Simulation summary

CaPbMnCl$_6$ in #163 was studied in HSE06, where its sizes of the largest moments within atomic spheres (Mn) equals 4.50 μB.
Within HSE06, SrNb10SiO19 in P63 is found to have a sizes of the largest moments within atomic spheres (Nb) of 0.27 μB.
AgCl$_2$ in #12 was studied in HSE06, where its sizes of the largest moments within atomic spheres (Ag) equals 0.41 μB and its sizes of the largest moments within atomic spheres (Cl) equals 0.24 μB.
AlCrF$_5$ in #71 was studied in HSE06, where its sizes of the largest moments within atomic spheres (Cr) equals 3.13 μB.
SrTiAsO in #186 was studied in HSE06, where its sizes of the largest moments within atomic spheres (Ti) equals 0.57 μB.
Within HSE06, Ba2Cu2F7 in P-1 is found to have a sizes of the largest moments within atomic spheres (Cu) of 0.42 μB.
Within HSE06, Ba2CaCu2CdO6 in P4/mmm is found to have a sizes of the largest moments within atomic spheres (Cu) of 0.65 μB.
FrAgF$_5$ in #71 was studied in HSE06, where its sizes of the largest moments within atomic spheres (Ag) equals 0.29 μB.
Within HSE06, Sr$_2$YMnO$_5$ in #36 is found to have a sizes of the largest moments within atomic spheres (Mn) of 3.25 μB.
MgCoO$_2$ in #11 was studied in HSE06, where its sizes of the largest moments within atomic spheres (Co) equals 2.62 μB and its sizes of the largest moments within atomic spheres (O) equals 0.12 μB.
Li$_2$CuSiS$_4$ in #31 was studied in HSE06, where its sizes of the largest moments within atomic spheres (Cu) equals 0.51 μB and its sizes of the largest moments within atomic spheres (S) equals 0.10 μB.
Lu$_2$V$_2$O$_7$ in #1 was studied in HSE06, where its sizes of the largest moments within atomic spheres (V) equals 1.34 μB. Experiment gives Lu2V2O7 (Fd-3m) an ordered moment of 0.95 μB (powder, for V, 5 K, SQUID saturation moment per V).
AcFeHfO$_5$ in #15 was studied in HSE06, where its sizes of the largest moments within atomic spheres (Fe) equals 3.81 μB and its sizes of the largest moments within atomic spheres (O) equals 0.17 μB.
Within HSE06, Na5Fe3F14 in P4/mnc is found to have a sizes of the largest moments within atomic spheres (Fe) of 4.11 μB and a sizes of the largest moments within atomic spheres (F) of 0.11 μB. In the lab, Na5Fe3F14 (γ, P42212) shows an ordered moment of 5.2 μB (for Fe, neutron diffraction).
Within HSE06, NaTl3VCl6 in R-3m is found to have a sizes of the largest moments within atomic spheres (V) of 2.50 μB.
Within HSE06, PdRhF$_6$ in #148 is found to have a sizes of the largest moments within atomic spheres (Pd) of 0.65 μB and a sizes of the largest moments within atomic spheres (F) of 0.10 μB.